DFT results

trigonal intermetallic Zr2Ru in P-3m1
functional: r2SCAN-L
volume: 19 Å³/atom

rhombohedral Ra2LaSbO6 in R-3
functional: B1WC
computed band gap: 5.3 eV

orthorhombic lithium bismuth telluride (Li3BiTe4) in Cmmm
functional: DFT (PBEsol)
formation energy: -0.5 eV/atom

Au2InSnSb2 in R3m
functional: DFT (PBEsol)
remark: without LO-TO splitting
highest zone-center phonon frequency: 125 cm-1

tetragonal rubidium gold chloride (Rb3AuCl2) in I4/mmm
functional: r2SCAN meta-GGA
volume: 38 Å³/atom

hcp Al in P63/mmc, +2.4% shear strain between [1-100] and [0001]
functional: DFT-LDA
density of states within about 0.2 eV of the Fermi level: 0.407 states/eV per atom
mean Fermi velocity: 14.72 10⁵ m/s
energy relative to the unstrained cell: 1.368 meV/atom
shear stress: 0.732 GPa

orthorhombic Al3PAs2 in Imm2
functional: PET-OMat-S (machine-learned potential)
formation energy: -0.5 eV/atom

B-tantala
functional: PET-OMAD-S (machine-learned potential)
volume: 12 Å³/atom
experiment: Ta2O5 (Pmmm): volume 12.73 Å³/atom (diffraction)

orthorhombic Ca2PF in Pmmn, +3% biaxial strain in the (001) plane, other dimensions held
functional: r2SCAN+D3(BJ)
computed band gap: 1.6 eV

stannite-type Cu2HgSnTe4
functional: r2SCAN+rVV10
volume: 30 Å³/atom

tetragonal intermetallic Hf2NbAg in P4/mmm
functional: DFT (PBEsol)
bulk modulus: 128 GPa

Os3As2 in P-3m1, +4.5% shear strain between [0001] and [11-20]
functional: r2SCAN meta-GGA
lowest optical phonon at the zone centre (negative if imaginary): 73.84 cm⁻¹

Li2CuRh3S6 in R-3
functional: WC
computed band gap: 0.5 eV

cubic intermetallic ZrNi4Ga in F-43m
functional: DFT (PBEsol)
volume: 13 Å³/atom

orthorhombic BaSrCaFeO5 in Imm2
functional: r2SCAN meta-GGA
computed band gap: 0.0 eV

NaLi2Nb3O6 in Cm
functional: r2SCAN meta-GGA
volume: 10 Å³/atom

rhombohedral sodium mercury fluoride (Na3HgF6) in R3
functional: r2SCAN+SOC
remark: doubtful: the average over energy may be far from the value at the Fermi level itself, and can even change the other way
density of states within about 0.2 eV of the Fermi level: 1.023 states/eV per atom

monoclinic YCO in C2/m
functional: DFT (PBEsol)
volume: 14 Å³/atom

hexagonal gold indium gallium oxide (Au2InGaO4) in P-6m2
functional: DFT (PBEsol)
elastic constant C33: 403.0 GPa
elastic constant C44: 22.14 GPa
Poisson's ratio (Hill average): 0.373
longitudinal speed of sound in a polycrystal: 4.521 km/s
transverse speed of sound in a polycrystal: 2.031 km/s
elastic Debye temperature: 288.3 K

orthorhombic hafnium zirconium oxide (HfZr2O) in Cmmm
functional: MACE-MPA-0 (machine-learned potential)
bulk modulus: 165 GPa

rhombohedral potassium niobate, +1% biaxial strain in the (0001) plane
functional: r2SCAN meta-GGA
energy relative to the unstrained cell: 2.277 meV/atom
mean in-plane stress, positive in tension: 2.748 GPa

orthorhombic scandium nickel silicide (ScNi2Si2) in Fmmm
functional: DFT (PBEsol)
bulk modulus: 156 GPa

hexagonal hafnium ruthenium aluminum carbide (Hf4RuAlC2) in P-6m2
functional: DFT (PBEsol)
formation energy: -0.6 eV/atom

orthorhombic intermetallic VCr2Co6Al3 in Immm
functional: PBEsol+DMFT
largest lasting moment of a d shell in the paramagnet: 2.706 μB
largest instantaneous moment of a d shell: 3.142 μB